[DFT-PBE] HfTiBN in R3m, No. 160, sodium-on-hafnium substitution, 1 in 7: unit cell dimension a = 3.162 Å, lattice parameter c = 16.26 Å, ⟨d_NN⟩ (dopant site, 6-fold coordination) = 2.374 Å, change in average atomic volume = 0.347 %
[DFT-r2SCAN] SnGe3 in P3m1, No. 156, antimony-on-tin substitution, 25% Sb: unit cell dimension a = 4.183 Å, lattice parameter c = 6.876 Å, ⟨d_NN⟩ (dopant site, 4-fold coordination) = 2.669 Å, change in average atomic volume = 0.915 %
[DFT-PBEsol] Li2ZnCl4 in Fd-3m: unit cell dimension a = 10.24 Å, calculated density = 2.732 g cm⁻³, mean nearest-neighbor separation = 2.348 Å, mean nearest-neighbour (NN) distance of zinc for a coordination number of 4 = 2.275 Å [measured: a = 10.346 Å (diffraction)]
[DFT-r2SCAN] TlCl in Cmcm, Te substituting for Cl, 1 in 12: unit cell dimension a = 4.282 Å, b lattice parameter = 12.30 Å, lattice parameter c = 4.747 Å, ⟨d_NN⟩ (dopant site, 5-fold coordination) = 3.283 Å, change in average atomic volume = 2.092 %
[DFT-r2SCAN] W2MoSi6 in C222, No. 21, rhenium-on-molybdenum substitution, 1 in 4: unit cell dimension a = 4.568 Å, b lattice parameter = 7.945 Å, lattice parameter c = 6.611 Å, ⟨d_NN⟩ (dopant site, 10-fold coordination) = 2.617 Å, change in average atomic volume = -0.104 %
[DFT-PBE] Ga2SbBi in R3m, No. 160: unit cell dimension a = 4.475 Å, lattice parameter c = 21.95 Å, calculated density = 6.151 g cm⁻³, mean nearest-neighbor separation = 2.719 Å, separation of the closest pair of atoms = 2.696 Å
[DFT-PBE] HfSn3O8 in P2/m, No. 10, nitrogen-on-oxygen substitution (site 3 of 4), 12.5% N: unit cell dimension a = 4.868 Å, b lattice parameter = 3.248 Å, lattice parameter c = 9.745 Å, ⟨d_NN⟩ (dopant site, 3-fold coordination) = 2.140 Å, change in average atomic volume = 1.949 %
[DFT-PBEsol] Mn2AlB2 MAB phase in Cmmm, No. 65, iron-on-manganese substitution, 1 in 10: unit cell dimension a = 2.871 Å, b lattice parameter = 11.00 Å, lattice parameter c = 2.806 Å, ⟨d_NN⟩ (dopant site, 6-fold coordination) = 2.117 Å, change in average atomic volume = 0.341 %